Crystal & Space group & Case & Method & Remark & Top optical phonon [cm-1] & measured \\
\hline
Zr2SSe2Te & Cm & uniaxially strained by -0.5% along [010] & r2SCAN+D3(BJ) & without LO-TO splitting & 301 & - \\
Si5CGe4 & R3m & under uniaxial strain of -3% in the [0001] direction, other dimensions fixed & r2SCAN meta-GGA & without LO-TO splitting & 777 & - \\
ordered Sc0.5Al0.5N & P3m1 & biaxially strained by -1.6% in the (0001) plane & DFT (PBEsol) & without LO-TO splitting & 761 & - \\
TaLi3O4 & C2/m & biaxially strained by +2% in the (001) plane & DFT (PBEsol) & without LO-TO splitting & 745 & - \\
BiTl4Sb3 & I4/mmm & - & r2SCAN+D3(BJ) & doubtful: it relaxed to a cell whose proportions differ from the given one's by over 8%; without LO-TO splitting & 91 & - \\
ZnPd5As & P4/mmm & - & PET-OMat-S (machine-learned potential) & without LO-TO splitting & 231 & - \\
In2La6NO & Fm-3m & - & DFT (PBEsol) & without LO-TO splitting & 364 & - \\
Pd2V & Immm & uniaxially strained by -2.4% along [001] & HSE06 hybrid DFT & without LO-TO splitting & 233 & - \\
PdCuIn2 & Fm-3m & - & r2SCAN meta-GGA & without LO-TO splitting & 139 & - \\
YLa3O & Pm-3m & under 2 GPa & MACE-MPA-0 (machine-learned potential) & without LO-TO splitting & 276 & - \\
TaAu3Zn2 & P4/mmm & - & DFT (PBEsol) & without LO-TO splitting & 169 & - \\
V2Cu2MgBaO8 & P-3 & - & HSE06 hybrid DFT & without LO-TO splitting & 889 & - \\
Zr2CSb & R-3m & - & DFT (PBEsol) & without LO-TO splitting & 566 & - \\
Ga6InSb7 & I-4m2 & - & r2SCAN meta-GGA & without LO-TO splitting & 226 & - \\
Y3AsTe2 & P-3m1 & - & PET-OMat-S (machine-learned potential) & without LO-TO splitting & 200 & - \\
PbPt2Sc & Fm-3m & - & DFT (PBEsol) & without LO-TO splitting & 176 & - \\
Mo2VTiO6 & R3 & biaxially strained by +3.6% in the (0001) plane & PET-OMat-S (machine-learned potential) & without LO-TO splitting & 586 & - \\
YAgGe & P63mc & - & HSE06 hybrid DFT & without LO-TO splitting & 201 & - \\
TaMoPd10 & C2/m & - & DFT (PBEsol) & without LO-TO splitting & 235 & - \\
rock-salt SnTe & - & uniaxially strained by -0.75% along [001] & DFT (PBEsol) & doubtful; without LO-TO splitting & 38 & unstrained SnTe (rock salt, Fm-3m): zone-centre TO phonon 3.2 meV (4 K) \\
Sc2AgIn & P4/mmm & at 1 GPa & r2SCAN meta-GGA & doubtful; without LO-TO splitting & 218 & - \\
LuMo5 & P4/mmm & - & r2SCAN meta-GGA & without LO-TO splitting & 264 & - \\
Zn2SnCdTe4 & C2/m & biaxially strained by +1% in the (010) plane & r2SCAN meta-GGA & without LO-TO splitting & 142 & - \\
Ga2Al2N3P & P3m1 & +0.8% biaxial strain in the (0001) plane & PET-OMat-S (machine-learned potential) & without LO-TO splitting & 706 & - \\
Sn2Pb2SSe3 & R3m & - & DFT (PBEsol) & without LO-TO splitting & 203 & - \\
BiSeI & C2/m & - & r2SCAN+D3(BJ) & without LO-TO splitting & 186 & BiSeI (Pnma): highest zone-centre phonon 181 cm⁻¹ (film, Raman) \\
AlPt3 & Pm-3m & biaxially strained by -0.8% in the (110) plane & CHGNet 0.3.0 (machine-learned potential) & without LO-TO splitting & 209 & - \\
In2PBi & R3m & - & N12 & without LO-TO splitting & 305 & - \\
BeSe & P42/mnm & uniaxially strained by -2% along [001] & r2SCAN meta-GGA & without LO-TO splitting & 578 & BeSe (F-43m): highest zone-centre phonon 501 cm⁻¹ (film, Raman scattering) \\
Mo2Si & I4/mcm & +5.4% shear strain between [100] and [001] & DFT (PBEsol) & without LO-TO splitting & 488 & - \\
B7NP6 & I-4m2 & - & r2SCAN meta-GGA & without LO-TO splitting & 878 & - \\
Ag5ScSr & I-4m2 & - & HSE06 hybrid DFT & without LO-TO splitting & 216 & - \\